SrAgSCl (P4/nmm), -1.2% uniaxial strain along [001] by DFT (PBEsol) (remark: without LO-TO splitting) → maximum zone-center phonon frequency (no LO-TO splitting) 267 cm^-1
BeCd3SeTe3 (Amm2) by DFT (PBEsol) → bulk elastic modulus 47 GPa
PdPt2Sb2 (R-3m) by HISS → computed electronic band gap 0.00 eV
Ta$_2$Ge (#140) by MACE-MPA-0 (machine-learned potential) → formation energy -0.30 eV per atom
CrMoRu (#74) by HSE12s → computed electronic band gap 0.00 eV
Zn$_2$AlBiO$_6$ (#146) by DFT (PBEsol) → lowest optical-branch frequency at the BZ center (negative for an imaginary mode) 118.9 cm^-1
AlTe (R-3m), +1.5% biaxial strain in the (0001) plane by r²SCANh → computed electronic band gap 1.66 eV
Sr$_2$MnSnO$_6$ (#87) by DFT (PBEsol) → V/N 12.0 Å³/atom
trigonal BaSi2 (P-3m1) by r2SCAN meta-GGA → V/N 25.6 Å³/atom [lab value: volume = 25.20 Å³/atom (diffraction)]
Rb$_2$LiAgThO$_4$ (#8) by HSE06 hybrid DFT (remark: without LO-TO splitting) → maximum zone-center phonon frequency (no LO-TO splitting) 616 cm^-1
CsKPdC$_2$ (#156) by sX-LDA (remark: without LO-TO splitting) → maximum zone-center phonon frequency (no LO-TO splitting) 1981 cm^-1
Ru$_5$Ni (#123) by PET-OMat-S (machine-learned potential) → bulk elastic modulus 267 GPa
In$_2$ScAlAs$_4$ (#160), at the lattice parameters of In$_2$GaAlAs$_4$ by HSE06 hybrid DFT → computed electronic band gap 1.59 eV
InSbF6 (C2/m) by MGGAC → computed E$_g$ (direct) 4.131 eV
BaMgTe$_2$ (#166) by DFT (PBEsol) → bulk elastic modulus 40 GPa
Na$_2$SrSnI$_6$ (#146) by r²SCAN+D3(BJ) → computed E$_g$ (direct) 3.351 eV